## wurtzite InN in P63mc
SevenNet-0 (machine-learned potential) results
polycrystalline shear modulus in the Voigt-Reuss-Hill approximation: 47.87 GPa
Young's modulus (Voigt–Reuss–Hill average): 126.0 GPa
stiffness matrix element C11: 186.5 GPa
stiffness matrix element C12: 91.40 GPa
stiffness matrix element C13: 70.93 GPa
stiffness matrix element C33: 186.2 GPa
experiment: C12 = 104 GPa (298 K); InN (P63mc): C11 = 225 GPa (film, grazing-incidence inelastic x-ray scattering), C13 = 108 GPa (film, grazing-incidence inelastic x-ray scattering), C33 = 265 GPa (film, grazing-incidence inelastic x-ray scattering)

## In2AlAsSb2 in I-4m2
optB88-vdW results
polycrystalline shear modulus in the Voigt-Reuss-Hill approximation: 22.81 GPa
Young's modulus (Voigt–Reuss–Hill average): 58.33 GPa
stiffness matrix element C11: 77.97 GPa
stiffness matrix element C12: 20.39 GPa
stiffness matrix element C13: 33.10 GPa
stiffness matrix element C33: 65.45 GPa